Task: estimate the MACE-MPA-0 (machine-learned potential) result for InAlN2 (No. 156) (remark: without LO-TO splitting).
Answer: highest zone-center phonon frequency 706 cm⁻¹

Task: estimate the SevenNet-0+D3(BJ) (machine-learned potential) result for TiSi3O8 (No. 115) (under 6 GPa).
Answer: volume 18 Å³ per atom

Q: What does rev-vdW-DF2 give for ZnPbS2 (No. 99)?
A: The density is 6.192 g/cm³, the mean distance to the nearest neighbour is 2.551 Å, the lattice constant a is 4.838 Å, the lattice constant c is 3.857 Å and the mean distance from the Pb site to its 4 nearest neighbours is 2.944 Å.

Task: estimate the PET-OMat-S (machine-learned potential) result for HfZn2Ga (No. 123).
Answer: volume 16 Å³ per atom

Q: What does HSE03 give for YBiCr2O6 (No. 146) (biaxially strained by +3.6% in the (0001) plane)?
A: The net magnetic moment is 0.6 μB per atom.

Q: What does DFT (PBEsol) give for CdHg4S5 (No. 160)?
A: The density is 7.077 g/cm³, the mean distance to the nearest neighbour is 2.538 Å, the lattice constant a is 4.150 Å, the lattice constant c is 50.74 Å and the mean distance from the Hg site to its 4 nearest neighbours is 2.543 Å.

Task: estimate the PET-MAD-S 1.6 (machine-learned potential) result for SnWO5 (No. 8).
Answer: lowest optical phonon at the zone centre (negative if imaginary) 88.77 cm⁻¹

Task: estimate the rigid-ion Morse (force field) result for Ba2ZrTiO6 (No. 123) (under 8 GPa).
Answer: volume 13 Å³ per atom

Task: estimate the DFT (PBE) result for K2ClBr (No. 123) (under 1.5 GPa).
Answer: change in volume -7.977 %

Q: What does DFT-LDA give for NbPt2Si3 (No. 26)?
A: The volume is 15 Å³ per atom.

Q: What does MACE-MPA-0 (machine-learned potential) give for ZrSiN2O (No. 8)?
A: The lowest optical phonon at the zone centre (negative if imaginary) is 126.8 cm⁻¹.

Task: estimate the DFT (PBEsol) result for Bi2RuAlO6 (No. 87).
Answer: calculated band gap 0.0 eV

Task: estimate the PBE0@PBE result for BaSnHf2O6 (Pmm2).
Answer: calculated band gap 4.9 eV

As measured, KTaO3 (Pm-3m) has a band gap of 3.5 eV (powder, diffuse reflectance).
Q: What does HSE06@PBE give for KTO (No. 148)?
A: The calculated band gap is 6.5 eV.

Q: What does DFT (PBE) give for Pd2Ir2GeSi (No. 187)?
A: The density of states within about 0.2 eV of the Fermi level is 0.501 states/eV per atom.

Q: What does RPBE give for CaZn3O4 (Fmm2) (I-42m order)?
A: The volume is 14 Å³ per atom.

Q: What does DFT (PBE) give for CaMg2Sb2 (P-3m1) (+1.2% uniaxial strain along [1-100]) (remark: doubtful)?
A: The static dielectric constant is 18.

Task: estimate the DFT (PBE) result for KSrBr3 (No. 127) (remark: without LO-TO splitting).
Answer: highest zone-center phonon frequency 165 cm⁻¹

Q: What does DFT (PBE) give for CuTaO3 (No. 167) (remark: doubtful: it includes the strain energy of another functional's geometry)?
A: The formation energy is -2.0 eV per atom.

Q: What does r2SCAN meta-GGA give for a two-dimensional crystal of iron(II) selenide (uniaxial strain εxx = -2%, x ∥ shortest lattice vector) (remark: doubtful)?
A: The work function is 4.5 eV.

Task: estimate the r2SCAN meta-GGA result for InAgSn2O6 (I-42m).
Answer: density 7.470 g/cm³, mean distance to the nearest neighbour 2.115 Å, lattice constant a 5.557 Å, lattice constant c 8.007 Å and mean distance from the Sn site to its 6 nearest neighbours 2.055 Å

Experimentally, K2SnTe3 (Cmce) has a volume of 36.01 Å³/atom (170 K, diffraction).
Task: estimate the PBE+D3 result for K2SnTe3 (No. 64).
Answer: volume 37 Å³ per atom

Task: estimate the DFT-LDA result for GaSc5N6 (No. 187).
Answer: hole mass (harmonic mean over directions) 0.307 m_e

Q: What does DFT-LDA give for CdMg6Se3Te4 (No. 160)?
A: The calculated band gap is 1.1 eV.